Computed values

crystal; symmetry; theory; remark; highest zone-center phonon frequency [cm-1]; observed
MoTe2; P63/mmc; HSE06+D3; without LO-TO splitting; 314; highest zone-centre phonon = 290 cm⁻¹ (micro-Raman)